{"formula": "Co₂CrTi", "sg": "No. 123", "case": "neutral V(Cr), 32-atom cell", "xc": "DFT-r2SCAN", "remark": "doubtful", "density of states within about 0.4 eV of the Fermi energy [states/eV per atom]": 0.511, "spin polarization near the Fermi level [%]": 46.98, "total magnetic moment per cell [μB]": 27.53, "maximum local spin moment [μB]": 2.483}
{"formula": "FeTl₂LiF₆", "sg": "No. 225", "case": "neutral Fᵢ, 30-atom cell, from the pure elements", "xc": "DFT-PBEsol", "E_f [eV]": 0.06}
{"formula": "sinoite (Si₂N₂O)", "xc": "B3LYP", "lowest photon energy hν with α ≥ 10 μm⁻¹ [eV]": 8.562, "R(589 nm) [%]": 7.184, "RI at 589 nm": 1.732, "Im(ñ) at 589 nm": 0.000, "RI at 193 nm": 1.924, "Im(ñ) at 193 nm": 0.000, "expt.": "refractive index = 1.74 (at 589 nm, least principal value)"}
{"formula": "PuAs", "sg": "Fm-3m", "case": "(110) surface, 12.2 Å film", "xc": "r²SCAN+SOC", "workfunction [eV]": 3.20}
{"formula": "CrRh3", "sg": "Pm-3m", "xc": "DFT-r2SCAN", "cell parameter a [Å]": 3.791, "crystallographic density D_x [g/cm³]": 10.99, "average nearest-neighbor distance [Å]": 2.681, "average bond length from Rh to its 12 closest atoms [Å]": 2.681}
{"formula": "Zr2SSe3", "sg": "Pmn21", "case": "sheet, 2 layers", "xc": "r²SCAN+D3(BJ)", "remark": "doubtful", "electron affinity [eV]": 5.18}
{"formula": "Al₈CoHf₂", "sg": "No. 123", "case": "neutral V(Al) (site 2 of 3), 33-atom cell, from the pure elements", "xc": "r²SCAN+SOC", "remark": "doubtful: it includes the strain energy of another functional's geometry", "E_f [eV]": 1.56}
{"formula": "Zr2TiSe6", "sg": "P-3m1", "case": "neutral H interstitial, 36-atom cell, from the pure elements", "xc": "r²SCAN+D3(BJ)", "E_f [eV]": 2.52}
{"formula": "β-MoB₂", "sg": "No. 166", "case": "Co(Mo), 1 in 8", "xc": "DFT-PBEsol", "density of states within about 0.4 eV of the Fermi energy [states/eV per atom]": 0.384, "spin polarization near the Fermi level [%]": 1.11, "total magnetic moment per cell [μB]": 0.765, "maximum local spin moment [μB]": 0.510}
{"formula": "hexagonal CdSe", "xc": "r²SCAN0", "computed energy gap [eV]": 2.55, "expt.": "band gap = 1.75 eV (wurtzite, 300 K)"}
{"formula": "CuAl2-type In₂Ag", "case": "Ga(Ag), 1 in 8", "xc": "DFT-HSE06", "density of states within about 0.4 eV of the Fermi energy [states/eV per atom]": 0.326}
{"formula": "Fe5Co2", "sg": "R-3m", "case": "(10-11) surface, 10.1 Å film", "xc": "vdW-DF2", "computed energy gap [eV]": 0.00}
{"formula": "Sr2GeSe4", "sg": "Ama2", "case": "I substituting for Se (3-fold site), 1 in 16", "xc": "DFT-PBEsol", "remark": "doubtful: the moment doesn't fit the electron count, so bands are partly filled on this k-mesh", "total magnetic moment per cell [μB]": 0.833, "maximum local spin moment [μB]": 0.164}
{"formula": "Sn₃Pt₂Sc₃", "sg": "No. 189", "case": "(101̄0) surface plane, 19.3 Å film", "xc": "DFT-r2SCAN", "average nearest-neighbor distance [Å]": 2.794, "slab thickness d between the centres of the outermost atoms [Å]": 17.63, "minimum atomic pair distance r_min [Å]": 2.696}
{"formula": "HfTi2N3", "sg": "P4/nmm", "case": "neutral Hf vacancy, 48-atom cell, from the pure elements", "xc": "DFT-HSE06", "remark": "doubtful: it includes the strain energy of another functional's geometry", "E_f [eV]": 2.29}
{"formula": "TaAsO₅", "case": "slab model of the (100) surface, about 10 Å thick (on the ordered crystal's own axes), with Se for the outermost O", "xc": "sX-LDA", "computed energy gap [eV]": 1.24}